Computed values

rigid-ion Morse (force field) run on Ba2ZrTiO6 (P4/mmm), at 8 GPa finished: mean atomic volume = 13.2 Å³ per atom
revPBE run on Nb2BiSbS4 (P-3m1, #164) finished: D(E) averaged from about 0.2 eV below to about 0.2 eV above E_F = 0.242 states/eV per atom
PBEsol run on MoZr3N4 (Cmmm, #65), -0.75% uniaxial strain along [010] finished: maximum first-shell N–neighbour separation r_max = 2.246 Å, mean transverse strain ε_trans = 0.119 %
PBE run on AlRuLa2O6 (P4/mmm, #123), at 3 GPa finished: D(E) averaged from about 0.2 eV below to about 0.2 eV above E_F = 0.297 states/eV per atom, electron spin polarization in an energy window around E_F = -20.86 %
PBEsol run on tetragonal TiBaO3 (P4mm, #99) (remark: doubtful) finished: lattice constant c = 4.050 Å [experiment: a = 3.995, c = 4.034 Å (tetragonal, 298 K)]
SevenNet-l3i5 (machine-learned potential) run on CdMg2PAs (P3m1, #156) finished: softest optical mode frequency at q = 0 (negative if unstable) = 85.13 cm^-1
r2SCAN+D3(BJ) run on wurtzite InAs (P63mc, #186), +2% biaxial strain in the (0001) plane finished: mean atomic volume = 28.9 Å³ per atom [experiment: unstrained InAs (F-43m): volume = 27.79 Å³/atom (diffraction)]
PBE run on GaFe2Sb (P21, #4), -0.8% biaxial strain in the (001) plane finished: maximum first-shell Sb–neighbour separation r_max = 3.115 Å, out-of-plane strain ε_⊥ for the (001) orientation = 0.699 %
EAM (force field) run on Pd4Au (R-3m, #166) finished: c44 = 37.41 GPa, Poisson's ratio (Voigt–Reuss–Hill average) = 0.393, longitudinal sound speed in the polycrystalline material = 4.210 km/s, transverse sound velocity v_t of the polycrystalline aggregate = 1.765 km/s, Debye temperature (elastic) = 240.0 K
LDA run on NiCu2Hg (P4/mmm) finished: enthalpy of formation = 0.06 eV atom⁻¹
HSE06@PBE run on Sn3SO6 (Cmcm, #63), on the lattice of Pb3SO6 finished: calculated electronic band gap = 3.69 eV
PBE0 run on AlVO4 (I-4m2), +1% biaxial strain in the (100) plane finished: calculated minimum vertical band gap = 2.493 eV
MACE-MPA-0+D3(BJ) (machine-learned potential) run on Y2TaNbO8 (P2) finished: K_0 = 149 GPa
PBEsol run on FePtNi2 (P2/m) finished: minimum first-shell coordination distance d_min of Ni = 2.426 Å, maximum first-shell Ni–neighbour separation r_max = 2.648 Å
r2SCAN run on BN, ultrathin sheet, +2.4% uniaxial strain along a shortest lattice vector, other dimensions held (remark: without LO-TO splitting) finished: highest Γ-point phonon frequency = 1323 cm^-1
LDA run on Mo2Ta2S5Se3 (Pm, #6) (remark: doubtful) finished: D(E) averaged from about 0.4 eV below to about 0.4 eV above E_F = 0.464 states/eV per atom